Calculated properties

revPBE+D3 predicts that a sheet of Bi2Te2Se (R-3m) (2 layers) has an EA of 4.5 eV. PBE+D3(BJ) gives an isolated sheet of ordered GaSe$_{0.5}$S$_{0.5}$ (P$\bar{3}$m1, no. 164) (2 layers) an EA of 3.8 eV. DFT-LDA predicts that the (110) surface plane of zincblende boron monophosphide (16.0 Å film) has an EA of 5.3 eV. optB88-vdW predicts that a 2D sheet of GeBiSbTe₄ (R3m) (1-layer slab) (remark: doubtful) has an EA of 4.2 eV. WC predicts that a film, in (100) orientation, of yttrium orthophosphate (about 10 Å thick, with Se for the outermost O) has an EA of 2.7 eV. GGA-PBEsol gives the (010) surface plane of Pb$_{3}$Se$_{2}$Te (C2/c, no. 15) (19.8 Å film) an EA of 4.4 eV. GGA-PBEsol gives the (11-20) surface of Hg2PBr (R3m) (8.6 Å film) an EA of 4.1 eV. DFT-LDA gives the (001) surface of rock-salt MgSe (Fm-3m) (5.4 Å film) an EA of 3.4 eV. GGA-PBEsol predicts that the (11$\bar{2}$0) surface plane of Ga$_{2}$In$_{3}$P$_{4}$As (R3m, no. 160) (6.2 Å film) has an EA of 4.6 eV. AM05 predicts that the (11-20) surface of ilmenite-type LiTaO3 (R-3) (10.5 Å film) has an EA of 2.8 eV. revPBE predicts that the (100) surface plane of titania-II (Pbcn, no. 60) (9.1 Å film) has an EA of 5.2 eV. Experimentally, TiO2 (rutile, P42/mnm) has an electron affinity of 4 eV. HSE predicts that the (11$\bar{2}$0) surface plane of Mg$_{4}$S$_{2}$SeTe (P3m1, no. 156) (4.2 Å film) has an EA of 2.8 eV. vdW-DF-C09 gives the (110) surface of MgZnO2 (P4/mmm) (10.7 Å film) an EA of 3.1 eV. r²SCAN predicts that an isolated sheet of SnHf$_{2}$S$_{6}$ (C2/m, no. 12) (2 layers) has an EA of 5.5 eV. vdW-DF-C09 gives the (010) surface plane of tantalum(V) oxide (Pmmn, no. 59) (13.0 Å film) an EA of 4.6 eV. As measured, Ta2O5 (phase not stated) has an electron affinity of 3.3 eV. revTPSS predicts that the (010) surface plane of In$_{3}$PSb$_{2}$ (Imm2, no. 44) (6.7 Å film) has an EA of 4.5 eV. GGA-PBEsol gives the (100) surface of CsCNS (Pnma) (15.9 Å film) an EA of 1.3 eV. DFT-LDA predicts that an isolated sheet of MoW$_{2}$S$_{6}$ (Cm, no. 8) (1 layer) has an EA of 4.2 eV. GGA-PBE predicts that the (100) surface plane of ordered Al$_{0.4}$Ga$_{0.6}$P (I$\bar{4}$m2, no. 119) (5.8 Å film) has an EA of 5.0 eV. r2SCAN+D3(BJ) gives the (100) surface of InGaAlN3 (P21) (9.8 Å film) an EA of 3.8 eV. r²SCAN predicts that the (100) surface plane of carborundum (C2/m, no. 12) (10.0 Å film) has an EA of 3.4 eV. Experimentally, SiC (4H, P63mc) has an electron affinity of 3.6 eV. GGA-PBEsol gives the (100) surface of ZrGeO4 (I-4m2) (3.9 Å film) an EA of 4.6 eV. r2SCAN+rVV10 predicts that an isolated sheet of GST-124 (R3m, no. 160) (1 layer) (remark: doubtful) has an EA of 4.7 eV. optB88-vdW gives the (010) surface plane of orthorhombic barium diiodide (10.9 Å film) an EA of 2.7 eV. HSE06@PBE gives the (010) surface plane of monoclinic caustic soda (P2$_{1}$/m, no. 11) (5.1 Å film) an EA of 1.6 eV. GGA-PBE predicts that the (010) surface plane of BiSb$_{3}$SeTe$_{5}$ (Cm, no. 8) (4.3 Å film) has an EA of 3.5 eV. DFT-LDA predicts that the (11$\bar{2}$0) surface plane of AgBaAs (P6$_{3}$/mmc, no. 194) (9.0 Å film) has an EA of 3.2 eV. DFT-LDA predicts that an isolated sheet of α-germanium monoselenide (Pnma, no. 62) (3 layers) has an EA of 3.9 eV. In the lab, GeSe (Pnma) shows an electron affinity of 4.27 eV (ionisation energy less the band gap). GGA-PBE gives the (100) surface plane of ReCoSr$_{2}$O$_{6}$ (I4/m, no. 87) (8.4 Å film) (remark: not the ground state; doubtful) an EA of 4.1 eV. vdW-DF2 predicts that an isolated sheet of r-boron nitride (1 layer) has an EA of 1.4 eV. Experimentally, BN (cubic, F-43m) has an electron affinity of -0.3 eV. optB86b-vdW predicts that the (100) surface plane of BiSbSe$_{3}$ (Pnma, no. 62) (17.4 Å film) has an EA of 4.6 eV. GGA-PBEsol gives the (11$\bar{2}$0) surface plane of Al$_{4}$PAs$_{2}$Sb (R3m, no. 160) (10.2 Å film) an EA of 4.6 eV.